Calculated properties

We ran PET-OMat-S (machine-learned potential) on LiAg2Si in Fm-3m and found that its atomic volume is 15.5 Å³/atom.
We ran PBEsol on Sr3SSe2 in P-3m1 and found that its atomic volume is 28.7 Å³/atom.
When CsZnI3 in Cmc2_1 (at 6 GPa) is calculated with PBEsol, the atomic volume is 32.0 Å³/atom.
When rock-salt PbSe in Fm-3m is calculated with r2SCAN+rVV10, the atomic volume is 28.9 Å³/atom. Experiment gives it a volume of 28.67 Å³/atom (298 K, diffraction).
When CoGaAl2 in Cmcm is calculated with BEEF-vdW, the atomic volume is 14.3 Å³/atom.
We ran PET-OMAD-S+D3(BJ) (machine-learned potential) on 2H-WSe2 in P6_3/mmc (-3% uniaxial strain along [0001]) and found that its atomic volume is 18.4 Å³/atom. Experiment gives unstrained WSe2 (P63/mmc) a volume of 20.15 Å³/atom (diffraction).
When Ga4AlN4As in I-4m2 (at 20 GPa) is calculated with rev-vdW-DF2, the atomic volume is 11.9 Å³/atom.
When Mg3Pt2Au in P4/mmm (+0.75% biaxial strain in the (110) plane) is calculated with r2SCAN, the atomic volume is 16.2 Å³/atom.
When LiBeAs in P6_3mc is calculated with PBEsol, the atomic volume is 13.3 Å³/atom. In experiments on LiBeAs (P4/nmm), the volume is 14.57 Å³/atom (diffraction).
When CsLuRuH6 in F-43m is calculated with PBEsol, the atomic volume is 12.1 Å³/atom.
When Sc2Se3 in Immm (+1% uniaxial strain along [010]) is calculated with LDA, the atomic volume is 23.1 Å³/atom.
When B1 GaN is calculated with rSCAN, the atomic volume is 9.4 Å³/atom. In the lab, GaN (P63mc) shows a volume of 11.52 Å³/atom (diffraction).
We ran r2SCAN on CdZn3Se4 in P-4m2 (-0.75% biaxial strain in the (110) plane) and found that its atomic volume is 24.0 Å³/atom.
We ran r2SCAN on FrLuS2 in P63/mmc and found that its atomic volume is 28.6 Å³/atom.
We ran PET-OMat-S+D3(BJ) (machine-learned potential) on Al7NP3As3 in R3m and found that its atomic volume is 19.8 Å³/atom.
We ran SevenNet-l3i5 (machine-learned potential) on K3Na2AgTe3 in Amm2 and found that its atomic volume is 33.1 Å³/atom.
When MgCdSTe in Pmm2 (-3% biaxial strain in the (001) plane) is calculated with PET-MAD-S 1.6+D3(BJ) (machine-learned potential), the atomic volume is 27.7 Å³/atom.
We ran PET-OMAD-S (machine-learned potential) on RbCsSc2S4 in P-6m2 and found that its atomic volume is 24.1 Å³/atom.
We ran PBEsol on YLu2ScO6 in P1 and found that its atomic volume is 13.4 Å³/atom.
We ran PET-MAD-S 1.6 (machine-learned potential) on GeSi5C6 in P31m and found that its atomic volume is 10.6 Å³/atom.
We ran GFN1-xTB (tight binding) on ZrS3 in P21/m (+1.5% uniaxial strain along [100]) (remark: doubtful: it relaxed to a cell whose proportions differ from the given one's by over 8%) and found that its atomic volume is 19.1 Å³/atom.
We ran HSE06+D3(BJ) on Zr2PbGeS6Se2 in Cm and found that its atomic volume is 22.2 Å³/atom.
We ran rev-vdW-DF2 on Li3PSe3S in Cm and found that its atomic volume is 22.2 Å³/atom.
We ran PET-OMat-S (machine-learned potential) on Mg4PdTl in I422 and found that its atomic volume is 21.5 Å³/atom.
We ran HISS on CaCu3Si in I4mm and found that its atomic volume is 16.8 Å³/atom.
When Cu3SeS in R3 is calculated with MACE-MPA-0 (machine-learned potential), the atomic volume is 16.5 Å³/atom.
We ran MS-PBEl on Ag2Ga2SeSTe2 in P1 and found that its atomic volume is 27.0 Å³/atom.
When B2AsP in R3m (1 + 1 superlattice) is calculated with PET-OMat-S (machine-learned potential), the atomic volume is 12.9 Å³/atom.
When Hf2N in P-3m1 is calculated with SevenNet-0 (machine-learned potential), the atomic volume is 15.4 Å³/atom.
We ran HSE06 on KCdSbCl6 in P312 (-1% biaxial strain in the (0001) plane) and found that its atomic volume is 31.7 Å³/atom.
When CsLaIn2I6 in R3 is calculated with PET-OMAD-S+D3(BJ) (machine-learned potential), the atomic volume is 43.9 Å³/atom.
We ran r2SCAN on TiWCu in P4/nmm (+2.4% biaxial strain in the (110) plane) and found that its atomic volume is 15.0 Å³/atom.